First-principles data

ZrTi6N7 (C2/m) was studied in r²SCAN, where its calculated Eg equals 0.00 eV.
Within LAK, a sheet of Bi2S3 is found to have a calculated Eg of 1.68 eV.
GeSi3O8 (C2) (-3% uniaxial strain along [001], other dimensions held) was studied in SCAN, where its calculated Eg equals 5.40 eV.
VCo2NiSi2 (P21/m) (+0.5% uniaxial strain along [001]) was studied in LAK, where its calculated Eg equals 0.00 eV.
InGaPAs (P3m1) (+2% biaxial strain in the (0001) plane) was studied in PBE, where its calculated Eg equals 0.00 eV.
Within HSE06@PBE, SrCaHf2O6 (P4/mmm) (at 6 GPa) is found to have a calculated Eg of 5.59 eV.
MnCoB8 (P2/m) was studied in vdW-DF-cx, where its calculated Eg equals 0.00 eV.
Experimentally, unstrained RuAs2 (Pnnm) has an optical gap of 0.8 eV (powder, 295 K, approximate, diffuse reflectance). Within PBE+SOC, marcasite-type RuAs2 (Pnnm) (-0.75% uniaxial strain along [010]) is found to have a calculated Eg of 0.47 eV.
Within HSE06@PBE, Sb2STe2 (Cm) is found to have a calculated Eg of 0.46 eV.
When CuGaO2 (phase not stated) is measured, the optical gap is 3.6 eV (direct absorption edge, at F and L points). 2H delafossite copper gallium oxide was studied in PBEsol, where its calculated Eg equals 0.93 eV.
W3Mo5N8 (Cm) (+1% uniaxial strain along [001]) was studied in PBE, where its calculated Eg equals 0.00 eV.
GeBi3SbTe7 (P3m1) (-0.75% biaxial strain in the (0001) plane) was studied in rVV10, where its calculated Eg equals 0.37 eV.
Within LDA, Hf3ZrO8 (P-1) is found to have a calculated Eg of 4.29 eV.
Within HSE06, CsRbSnI6 (F-43m) is found to have a calculated Eg of 0.66 eV.
In the lab, GaP (P63mc) shows a band gap of 2.19 eV (nanostructure, film, 10 K, photoluminescence excitation). Within HSE06@PBE, wurtzite GaP (P63mc) (+4.5% biaxial strain in the (11-20) plane, other dimensions held) is found to have a calculated Eg of 1.71 eV.
When unstrained CuP2 (P21/c) is measured, the band gap is 1.55 eV (optical absorption edge at room temperature). Within GLLB-SC, CuP2 (P21/c) (+0.5% biaxial strain in the (010) plane) is found to have a calculated Eg of 1.49 eV.